Calculated properties

ordered Zr0.5Ti0.5Se2 (P2/m), -1.2% isotropic strain within the (100) plane by PBE+D3(BJ) -> volume 22.0 Å³/atom [observed: unstrained Zr0.5Ti0.5Se2 (P2/m): volume = 23.13 Å³/atom (diffraction)]
Ag3Li3Sn2 (Pmm2), -1% isotropic strain within the (001) plane by PBEsol -> lattice constant a 4.649 Å, lattice constant b 5.908 Å, lattice constant c 5.004 Å, density 7.031 g/cm³, mean distance to the nearest neighbour 2.835 Å, shortest distance from Li to its first shell of neighbours 2.818 Å
NbSi4W (Amm2) by PBE -> lattice constant a 4.138 Å, lattice constant b 3.292 Å, lattice constant c 12.76 Å, density 7.435 g/cm³, mean distance to the nearest neighbour 2.631 Å, shortest distance from Nb to its first shell of neighbours 2.694 Å
FeMnTi2 (P4/mmm), (001)-plane biaxial strain: +2.25%, cell clamped out of plane by PBE -> mean distance to the nearest neighbour 2.610 Å, shortest distance from Fe to its first shell of neighbours 2.610 Å, longest distance from Fe to its first shell of neighbours 2.610 Å
ordered Hg0.5Cd0.5S0.5Te0.5 (R3m) by PET-OMat-S (machine-learned potential) -> elastic constant C44 10.46 GPa
GeS2Sc2Te2 (Imm2) by PBE -> formation energy -0.98 eV/atom
inverse spinel CdIn2O4 (Imma), (001)-plane biaxial strain: +1.5%, cell clamped out of plane by PBEsol -> computed band gap 0.00 eV
osbornite (NTi), -1.5% isotropic strain within the (001) plane by PBE -> volume 9.3 Å³/atom [observed: unstrained NTi (Fm-3m): volume = 9.51 Å³/atom (diffraction)]